Formula  Symmetry  System  Method  Remark  Result  expt.
β-NaFeO2-type ZnGeN₂  -  geometry optimized with r2SCAN  G0W0@r2SCAN  -  theoretical least direct gap 3.47 eV  band gap = 3.2 eV (powder, diffuse reflectance at room temperature)
TiRh  P4/mmm  -  optB88-vdW  -  spin moment of Ti 0.00 μB  -
Mg₂Pb  Fm-3m  -  SCAN  -  volume 26.4 Å³ per atom  volume = 26.62 Å³/atom (diffraction)
zincblende CuCl  F-43m  geometry optimized with r2SCAN  DD-r2SCANH with spin-orbit coupling  -  theoretical band gap 3.05 eV  band gap = 3.3 eV (approximate)
cubic spinel Ge₃N₄  -  -  AM05  -  volume 9.9 Å³ per atom  -
calcite-type GaBO₃  -  -  DFT-PBEsol  -  lattice constant a 4.585 Å; lattice constant c 14.177 Å  a = 4.571, c = 14.192 Å (single crystal, 293 K, single-crystal X-ray diffraction)
Cr₅Ge₃  I4/mcm  -  revPBE  -  lattice constant a 9.475 Å; lattice constant c 4.809 Å  a = 9.413, c = 4.78 Å (Cr5Si3 type)
Ba₂YGaTe₅  Cmc2₁  -  r2SCAN+rVV10, corrected for spin-orbit coupling  -  formation energy -1.54 eV per atom  -
C15 CePt₂  -  -  SCAN  -  lattice constant a 7.678 Å  a = 7.73 Å (MgCu2 type (C15), X-ray diffraction)
Cs₂AgBiBr₆  Fm-3m  -  AM05  -  isotropic shear modulus 7.91 GPa; isotropic Young's modulus 21.2 GPa; isotropic Poisson's ratio 0.342; elastic constant C11 34.9 GPa; elastic constant C12 16.2 GPa; elastic constant C13 16.2 GPa  Young's modulus = 22.6 GPa, C11 = 44.52 GPa (single crystal, inelastic X-ray scattering), C12 = 19.4 GPa (single crystal, 293 K, Brillouin light scattering)
ilmenite NiTiO₃  R-3  -  vdW-DF3-opt2  without LO-TO splitting  highest zone-center phonon 654 cm⁻¹  highest zone-centre phonon = 705 cm⁻¹ (powder, Raman spectroscopy)
YCrO4  I41/amd  -  hybrid DFT (HSE06)  -  formation energy -2.59 eV per atom  -
Pb₄Ga₄GeS₁₂  P-42₁c  -  revPBE  -  formation energy -0.57 eV per atom  -
LaAuSb₂  P4/nmm  -  DFT (LDA)  -  lattice constant a 4.395 Å; lattice constant c 10.234 Å  a = 4.434, c = 10.472 Å (tetragonal ZrCuSi2 type, powder XRD)
Cs2CrO4  Pnma  -  optB88-vdW  -  formation energy -2.29 eV per atom  formation enthalpy = -341.45 kcal/mol (298.15 K, solution calorimetry)
zincblende CdTe  -  -  optB86b-vdW  without LO-TO splitting  highest zone-center phonon 137 cm⁻¹  highest zone-centre phonon = 141 cm⁻¹ (Raman scattering)
pyrite-type ZnS₂  -  -  BEEF-vdW  -  lattice constant a 6.041 Å  a = 5.954 Å
alpha-GeSe  Pnma  -  optB86b-vdW  -  lattice constant a 10.928 Å; lattice constant b 3.877 Å; lattice constant c 4.392 Å  a = 10.818, b = 3.833, c = 4.388 Å (powder XRD, on the paper's own axes)
Sr-åkermanite (Sr2MgSi2O7)  P-421m  -  PBE+D3  -  formation energy -3.06 eV per atom  formation enthalpy = -921.74 kcal/mol (298 K)
CsCl-type LuIr  -  -  B3LYP  -  magnetic moment 0.07 μB per atom  -
CoBr2  P-3m1  -  DFT (r2SCAN)  -  volume 25.7 Å³ per atom  -
CsCl-type TmCd  -  -  AM05  -  longitudinal speed of sound 3.34 km/s; transverse speed of sound 1.78 km/s; Debye temperature 200 K  -
Hg7InS6Cl5  P-1  -  HSEsol  -  formation energy -0.57 eV per atom  -
SrBi2O6  P-31m  -  hybrid DFT (HSE06)  -  formation energy -1.30 eV per atom  -